At the PET-OMAD-S (machine-learned potential) level, BaCa2NP (space group P4/mmm) (at 1.5 GPa) shows an atomic volume of 23.3 A^3/atom. According to r2SCAN, Pb₆SSe₂Te₃ (space group C2/m, #12) has an atomic volume of 31.5 A^3/atom. At the PBEsol level, Cu₄Pd₅ (space group I4/mmm, #139) shows an atomic volume of 13.2 A^3/atom. At the r2SCAN level, Pt5CuP (space group P4/mmm) (-2.4% uniaxial strain along [100]) shows an atomic volume of 14.8 A^3/atom. At the r2SCAN level, ordered Sn₀.₅Si₀.₅C₆ (space group R3m, #160) shows an atomic volume of 7.6 A^3/atom. At the PBEsol level, Cu3SbSe4 (space group Pc) shows an atomic volume of 22.2 A^3/atom. Measurements on Cu3SbSe4 (I-42m) find a volume of 22.59 Å³/atom (diffraction). According to PBEsol, NiPtBa₂Sb₂ (space group P6̄m2, #187) has an atomic volume of 28.1 A^3/atom. According to SevenNet-l3i5 (machine-learned potential), GaSc₄YN₆ (space group P2/m, #10) (uniaxially strained by +4.5% along [100]) has an atomic volume of 12.2 A^3/atom. At the r2SCAN level, NiPdScCd (space group F4̄3m, #216) shows an atomic volume of 16.2 A^3/atom. At the HSE06 level, Zr2Nb4TaMoGe4 (space group I4mm) shows an atomic volume of 17.4 A^3/atom. At the PBEsol level, ZnAu₅Sr (space group I4̄m2, #119) shows an atomic volume of 19.1 A^3/atom. At the MACE-MPA-0 (machine-learned potential) level, Ni₂PdSc₃ (space group P4/mmm, #123) shows an atomic volume of 16.7 A^3/atom. At the PBEsol level, AlZn₄Ca₂Si₃ (space group C222, #21) shows an atomic volume of 17.7 A^3/atom. According to PBEsol, Pd3In (space group Pm-3m) (-0.8% uniaxial strain along [111]) has an atomic volume of 15.6 A^3/atom. According to r2SCAN, Ge₃Si₄C₅ (space group P3m1, #156) has an atomic volume of 12.7 A^3/atom. According to PET-OMAD-S (machine-learned potential), AlCu₃Nb (space group Cmcm, #63) has an atomic volume of 13.3 A^3/atom. At the HSE06 level, Mg2ZnHgSe4 (space group Cm) shows an atomic volume of 26.2 A^3/atom. According to HSE06, Ti2Pd2InSb (space group Ama2) (at 2.5 GPa) has an atomic volume of 19.0 A^3/atom. At the rVV10 level, Re₂MnO₈ (space group P3̄m1, #164) ((0001) plane strained biaxially by +1%) (remark: not the ground state) shows an atomic volume of 16.1 A^3/atom. According to rev-vdW-DF2, 1T-HfSe₂ (space group P3̄m1, #164) (uniaxially strained by +4.5% along [11̄00]) has an atomic volume of 25.5 A^3/atom. At the r2SCAN level, NiKO₆I (space group P312, #149) (uniaxially strained by +1.2% along [0001]) shows an atomic volume of 14.5 A^3/atom. According to r²SCAN+D3(BJ), Ti2SnPtS8 (space group P2/m) has an atomic volume of 20.2 A^3/atom. According to r2SCAN, ordered Mg₀.₂₅Zn₀.₇₅Se (space group Cm, #8) (Cm ordering, 46% unlike pairs) has an atomic volume of 23.6 A^3/atom. At the LDA level, stannite HgCu₂GeS₄ (space group I4̄2m, #121) ((100) plane strained biaxially by +1%) shows an atomic volume of 19.0 A^3/atom. In the lab, unstrained HgCu2GeS4 (I-42m) shows a volume of 19.84 Å³/atom (diffraction). According to optB88-vdW, ZrMo2O8 (space group P-3m1) (remark: doubtful: it relaxed to a cell whose proportions differ from the given one's by over 8%) has an atomic volume of 14.8 A^3/atom. In the lab, ZrMo2O8 (C2/c) shows a volume of 13.00 Å³/atom (diffraction). At the r2SCAN level, Al₃B₅N₅As₃ (space group P3m1, #156) shows an atomic volume of 11.0 A^3/atom. According to SevenNet-l3i5 (machine-learned potential), FeMo₄Cr₅ (space group P4/mmm, #123) has an atomic volume of 13.1 A^3/atom. According to PBEsol, RuCs₂Cl₂Br₄ (space group I4/mmm, #139) has an atomic volume of 31.3 A^3/atom. According to r²SCAN+rVV10, C₁₄H₁₂Ag₂F₆N₄O₄ (space group P1̄, #2) has an atomic volume of 10.1 A^3/atom. Experiment gives it a volume of 10.90 Å³/atom (293 K, diffraction). According to HSE06, Al₅GaP₅As (space group P3m1, #156) has an atomic volume of 20.8 A^3/atom. At the WC level, LuF3 (space group Pm-3m) (+2.4% uniaxial strain along [001]) shows an atomic volume of 19.8 A^3/atom. At the HSE06 level, Cu₂NiTi (space group P2₁/m, #11) shows an atomic volume of 12.6 A^3/atom.